Calculated properties

DFT-PBEsol predicts that layered hexagonal (held flat) Al0.75Sc0.25N with Zn on 18.8% of the cation sites and compensating vacancies on 6.25% of the N sites (stress-free, one quasi-random Al27Sc12Zn9N45 cell) (remark: not checked against measurements) has an a-axis lattice parameter of 3.442 Å and a lattice constant c of 4.274 Å.

DFT-PBEsol gives wurtzite AlN alloyed with In at 25% of cation sites, where In-containing and In-free basal cation planes alternate (Al<sub>36</sub>In<sub>12</sub>N<sub>48</sub> cell at its equilibrium lattice parameters) (remark: not checked against measurements) an a-axis lattice parameter of 3.211 Å and a lattice constant c of 5.201 Å.

r²SCAN+rVV10 predicts that rock salt Al0.67Sc0.33N with Ti on 12.5% of the cation sites and compensating vacancies on 4.17% of the cation sites (stress-free, one quasi-random Al24Sc16Ti6N48 cell) (remark: not checked against measurements) has an a-axis lattice parameter of 4.241 Å.

DFT-r2SCAN gives Al<sub>0.67</sub>Sc<sub>0.33</sub>N (wurtzite), La content 8.33% of cation sites ((0001) film, -2% epitaxial strain, one Al<sub>28</sub>Sc<sub>16</sub>La<sub>4</sub>N<sub>48</sub> SQS supercell) (remark: not checked against measurements) an a-axis lattice parameter of 3.267 Å and a lattice constant c of 5.223 Å.

DFT-r2SCAN predicts that B-doped layered hexagonal GaN (8.33% of cation sites, layers held flat) (in-plane lattice fixed to that of wurtzite (0001) at -2% biaxial strain, one Ga<sub>44</sub>B<sub>4</sub>N<sub>48</sub> special quasirandom structure) (remark: not checked against measurements) has an a-axis lattice parameter of 3.069 Å and a lattice constant c of 5.834 Å.

DFT-PBEsol gives polar o-Hf<sub>0.5</sub>Zr<sub>0.5</sub>O<sub>2</sub> co-doped on the cation sublattice with Lu (12.5%) and Nb (12.5%) (zero stress, one Hf<sub>12</sub>Zr<sub>12</sub>Lu<sub>4</sub>Nb<sub>4</sub>O<sub>64</sub> special quasirandom structure (SQS)) (remark: not checked against measurements) an a-axis lattice parameter of 5.246 Å, a b-axis length of 5.036 Å and a lattice constant c of 5.064 Å.

DFT (LDA) gives zirconium-doped, cation-deficient AlN, hexagonal BN-like polymorph with planarity enforced, 6.25% dopant and 2.08% compensating vacancies on cation sites (zero stress, one Al<sub>44</sub>Zr<sub>3</sub>N<sub>48</sub> special quasirandom structure (SQS)) (remark: not checked against measurements) an a-axis lattice parameter of 3.311 Å and a lattice constant c of 4.143 Å.

DFT-PBEsol predicts that polar orthorhombic (Pca21) Hf0.5Zr0.5O2 with Ca on 6.25% of the cation sites and compensating vacancies on 3.12% of the O sites ((001) film at 0% biaxial strain, one quasi-random Hf15Zr15Ca2O62 cell) (remark: not checked against measurements) has an a-axis lattice parameter of 5.249 Å, a b-axis length of 5.039 Å and a lattice constant c of 5.097 Å.

DFT-PBEsol gives wurtzite-phase ZnO in which sulfur occupies 4.17% of the anion positions (Zn<sub>48</sub>O<sub>46</sub>S<sub>2</sub> cell at its equilibrium lattice parameters) (remark: not checked against measurements) an a-axis lattice parameter of 3.250 Å and a lattice constant c of 5.251 Å.

DFT-r2SCAN predicts that orthorhombic (oIII, Pca2_1) ZrO<sub>2</sub> with 1.56% of its oxygen sites left vacant without charge compensation (Zr<sub>32</sub>O<sub>63</sub> supercell, -2% biaxial strain in the (111) film plane) (remark: not checked against measurements) has an a-axis lattice parameter of 5.233 Å, a b-axis length of 5.038 Å and a lattice constant c of 5.059 Å.

r²SCAN+rVV10 predicts that yttrium-doped zinc blende Ga<sub>0.75</sub>Sc<sub>0.25</sub>N, 12.5 at.% on the cation sublattice (zero stress, one Ga<sub>30</sub>Sc<sub>12</sub>Y<sub>6</sub>N<sub>48</sub> special quasirandom structure (SQS)) (remark: not checked against measurements) has an a-axis lattice parameter of 4.676 Å.

DFT (LDA) predicts that wurtzite ZnO with Mg on 33.3% of the cation sites ((0001) film at -1% biaxial strain, one quasi-random Zn32Mg16O48 cell) (remark: not checked against measurements) has an a-axis lattice parameter of 3.173 Å and a lattice constant c of 5.172 Å.

DFT-r2SCAN predicts that AlN (wurtzite), Gd content 8.33% of cation sites ((0001) film, -3% epitaxial strain, one Al<sub>44</sub>Gd<sub>4</sub>N<sub>48</sub> SQS supercell) (remark: not checked against measurements) has an a-axis lattice parameter of 3.077 Å and a lattice constant c of 5.142 Å.

DFT-PBEsol predicts that anatase TiO<sub>2</sub> co-doped with 1 Lu substituting for Ti and 1 interstitial H per 8 formula units (lowest-energy ordering found, mechanically free, monoclinic Cm, ideal anatase axes chosen so that a ≤ b) (remark: not checked against measurements) has a cell length a of 3.779 Å, a cell length b of 3.808 Å, a lattice parameter c of 9.906 Å, a volume per formula unit of 35.63 Å³ and a max(abs(α − 90°), abs(β − 90°), abs(γ − 90°)) of 0.3 deg.

DFT-r2SCAN gives La-doped layered hexagonal GaN (16.7% of cation sites, layers held flat) (in-plane lattice fixed to that of wurtzite (0001) at +2% biaxial strain, one Ga<sub>40</sub>La<sub>8</sub>N<sub>48</sub> special quasirandom structure) (remark: not checked against measurements) an a-axis lattice parameter of 3.388 Å and a lattice constant c of 5.257 Å.

r²SCAN+rVV10 predicts that Hf<sub>0.5</sub>Zr<sub>0.5</sub>O<sub>2</sub> (polar orthorhombic Pca2₁) doped with Mg on 3.12% of the cation sublattice and charge-balanced by vacancies on 1.56% of O sites ((001) film, +3% epitaxial strain, one Zr<sub>16</sub>Hf<sub>15</sub>MgO<sub>63</sub> SQS supercell) (remark: not checked against measurements) has an a-axis lattice parameter of 5.399 Å, a b-axis length of 5.189 Å and a lattice constant c of 4.996 Å.

DFT (LDA) gives indium-doped zinc blende Al<sub>0.83</sub>Sc<sub>0.17</sub>N, 8.33 at.% on the cation sublattice (zero stress, one Al<sub>36</sub>Sc<sub>8</sub>In<sub>4</sub>N<sub>48</sub> special quasirandom structure (SQS)) (remark: not checked against measurements) an a-axis lattice parameter of 4.466 Å.

DFT-PBEsol gives wurtzite AlN alloyed with Ca and Hf at 16.7% and 16.7% of the cation sites, respectively ((0001) film, -3% epitaxial strain, one Al<sub>32</sub>Ca<sub>8</sub>Hf<sub>8</sub>N<sub>48</sub> SQS supercell) (remark: not checked against measurements) an a-axis lattice parameter of 3.204 Å and a lattice constant c of 5.294 Å.

DFT (LDA) predicts that perovskite BaTiO3 with 1 Y for Ti and 1 Ta for Ti in 8 formula units (lowest arrangement found, stress-free, space group Cm, pseudocubic axes a ≤ b ≤ c) (remark: not checked against measurements) has a cell length a of 3.989 Å, a cell length b of 3.989 Å, a lattice parameter c of 4.083 Å, a volume per formula unit of 64.96 Å³, an average bond angle at the anions bridging octahedra of 172.5 deg and a max(abs(α − 90°), abs(β − 90°), abs(γ − 90°)) of 0.2 deg.

RPBE gives Heusler Ni<sub>2</sub>TaAl (remark: the lattice has imaginary phonons at 295 K in one or more functionals) an a-axis length of 6.029 Å. When Ni2TaAl (Fm-3m) is measured, a = 5.96 Å.

r²SCAN+rVV10 predicts that wurtzite AlN with La on 25% of the cation sites (stress-free, one quasi-random Al36La12N48 cell) (remark: not checked against measurements) has an a-axis lattice parameter of 3.312 Å and a lattice constant c of 5.281 Å.

DFT (LDA) predicts that a (111) superlattice of rock-salt SrO and BaO (1 and 1 cation planes in turn, stress-free, space group R-3m, pseudocubic axes a ≤ b ≤ c) (remark: not checked against measurements) has a cell length a of 5.254 Å, a cell length b of 5.254 Å, a lattice parameter c of 5.254 Å, a volume per formula unit of 36.25 Å³ and a max(abs(α − 90°), abs(β − 90°), abs(γ − 90°)) of 0.3 deg.

DFT-r2SCAN predicts that BaNi<sub>2</sub>Ge<sub>2</sub> (#139) has an a-axis length of 4.181 Å and a lattice parameter c of 11.614 Å.

DFT (LDA) predicts that wurtzite AlN alloyed with Mg and Zr at 8.33% and 8.33% of the cation sites, respectively ((0001) film, -1% epitaxial strain, one Al<sub>40</sub>Mg<sub>4</sub>Zr<sub>4</sub>N<sub>48</sub> SQS supercell) (remark: not checked against measurements) has an a-axis lattice parameter of 3.126 Å and a lattice constant c of 5.005 Å.

r²SCAN+rVV10 predicts that wurtzite GaN alloyed with Ca and Si at 8.33% and 8.33% of the cation sites, respectively ((0001) film, +2% epitaxial strain, one Ga<sub>40</sub>Ca<sub>4</sub>Si<sub>4</sub>N<sub>48</sub> SQS supercell) (remark: not checked against measurements) has an a-axis lattice parameter of 3.265 Å and a lattice constant c of 5.147 Å.

DFT (LDA) gives layered hexagonal GaN co-doped with 8.33 cat% Ca and 8.33 cat% Ti, held flat (zero stress, one Ga<sub>40</sub>Ca<sub>4</sub>Ti<sub>4</sub>N<sub>48</sub> special quasirandom structure (SQS)) (remark: not checked against measurements) an a-axis lattice parameter of 3.356 Å and a lattice constant c of 4.573 Å.

DFT (LDA) predicts that (Li, In)-codoped ZnO in the rocksalt structure (8.33% and 8.33% of cation sites, respectively) (zero stress, one Zn<sub>40</sub>Li<sub>4</sub>In<sub>4</sub>O<sub>48</sub> special quasirandom structure (SQS)) (remark: not checked against measurements) has an a-axis lattice parameter of 4.239 Å.

r²SCAN+rVV10 gives a periodic (111) heterostructure of alternating SrTiO<sub>3</sub> and LaScO<sub>3</sub> perovskite layers (alternating layers 3 and 1 cation planes thick, no external stress, P1 structure, pseudocubic setting with a ≤ b ≤ c) (remark: not checked against measurements; its symmetry isn't settled) a cell length a of 3.923 Å, a cell length b of 3.938 Å, a lattice parameter c of 3.944 Å, a volume per formula unit of 60.92 Å³, an average bond angle at the anions bridging octahedra of 164.2 deg and a max(abs(α − 90°), abs(β − 90°), abs(γ − 90°)) of 0.3 deg.

DFT-PBEsol predicts that tetragonal zirconium(II) hydride has an a-axis length of 3.514 Å and a lattice parameter c of 4.341 Å. In experiments on it, a = 3.506, c = 4.455 Å (diffraction).

RPBE predicts that TaN (P-6m2) (WC-type structure, under a constant hydrostatic pressure of 4 GPa) has an a-axis length of 2.951 Å and a lattice parameter c of 2.902 Å.

DFT-PBEsol predicts that Zr-doped rutile TiO<sub>2</sub> (2 Zr replacing Ti in 8 formula units) (disorder modeled by one unstressed quasirandom cell, P1 space group, ideal rutile frame with b ≥ a) (remark: not checked against measurements) has a cell length a of 4.670 Å, a cell length b of 4.672 Å, a lattice parameter c of 3.017 Å, a volume per formula unit of 32.92 Å³ and a max(abs(α − 90°), abs(β − 90°), abs(γ − 90°)) of 0.1 deg.

DFT-PBEsol gives InTaSe<sub>2</sub> (#187) (remark: the lattice has imaginary phonons at 295 K in one or more functionals) an a-axis length of 3.386 Å and a lattice parameter c of 9.262 Å.